{"formula": "TaSi2C3", "sg": "I-4m2", "xc": "r²SCAN", "cell parameter a [angstrom]": 3.176, "unit cell dimension c [angstrom]": 13.87}
{"formula": "EuGa", "sg": "C2/m", "xc": "BEEF-vdW", "magnetization M [μB/atom]": 3.49}
{"formula": "delafossite AgInO2", "sg": "R-3m", "xc": "HSE06", "cell parameter a [angstrom]": 3.296, "unit cell dimension c [angstrom]": 18.89, "crystal density [g/cm^3]": 7.141, "⟨dNN⟩ [angstrom]": 2.107, "average distance from Ag to its 2 nearest neighbors [angstrom]": 2.083, "experiment": "a = 3.276, c = 18.875 Å (3-layer polytype, powder X-ray diffraction)"}
{"formula": "Cu3Sn", "case": "(111)-oriented slab, ~9 Å thick, outermost Sn replaced by Al", "xc": "r²SCAN", "work function Φ [eV]": 4.84}
{"formula": "TiSiC2", "sg": "P-4m2", "case": "neutral Li interstitial, 32-atom cell, from the pure elements", "xc": "GGA-PBEsol", "defect formation energy [eV]": 0.20}
{"formula": "CdZn5Se4TeS", "sg": "P3", "xc": "SevenNet-l3i5 (machine-learned potential)", "isotropic shear modulus μ (Hill approximation) [GPa]": 19.33, "aggregate Young's modulus Y (VRH) [GPa]": 51.83, "ω_max(Γ) of the simulation cell [cm⁻¹]": 262.6, "CdZn5Se4Te2–CdZn5Se4S2 mixing energy (P31m endmembers as reference) [meV per atom]": 0.593, "ν_VRH": 0.340, "polycrystalline P-wave velocity [km/s]": 3.969}
{"formula": "Cu2SnS2Se", "sg": "Cmc21", "case": "(110) facet, d_slab = 5.8 Å", "xc": "N12-SX", "EA [eV]": 4.02}
{"formula": "RuAl2", "sg": "Fddd", "case": "Cd substituting for Ru, 1 in 8", "xc": "r²SCAN", "cell parameter a [angstrom]": 4.739, "b-axis lattice constant [angstrom]": 8.067, "unit cell dimension c [angstrom]": 8.916, "mean dopant-site bond length (CN = 10) [angstrom]": 2.743, "change in average atomic volume [%]": 3.343}